Computed values

According to PBE, CaSn [Cmcm] (+1% [001] uniaxial strain) has a longest Ca bond length in the first coordination shell of 3.807 Å and an average transverse strain of -0.247 %.
At the PBEsol level, a sheet of VWS2Se2 (remark: doubtful) shows a work function φ of 5.74 eV.
According to LDA, HfWO5 [Pmn21] (biaxial ε∥ = +1%, (010) plane) has a longest W bond length in the first coordination shell of 2.058 Å and a (010) out-of-plane strain of -0.480 %.
According to PBE, Al2InN3 [Cmc21] (biaxial ε∥ = +3%, (001) plane) has an energy difference ΔE with respect to the unstrained lattice of 23.24 meV atom⁻¹ and a direction-averaged in-plane stress σip (positive for tension) of 9.707 GPa.
At the PBE+D3(BJ) level, Cd2AsCl [R3m] shows a formation energy from the elements of -0.34 eV atom⁻¹.
According to B3LYP, beta-lutetium disilicate (at the lattice parameters of Sc2Si2O7) has a computed lowest direct band-gap energy E_dir of 7.158 eV. In experiments on unstrained Lu2Si2O7 (C2/m), the optical gap is 7.15 eV (10 K, exciton peak in synchrotron VUV luminescence excitation).
According to LDA, MgAgP [Pnma] has a computed VBM–CBM gap of 0.00 eV.
According to WC, delafossite copper aluminum dioxide [R-3m] (biaxial ε∥ = +0.8%, (0001) plane) has an energy difference ΔE with respect to the unstrained lattice of 1.260 meV atom⁻¹ and a direction-averaged in-plane stress σip (positive for tension) of 2.716 GPa.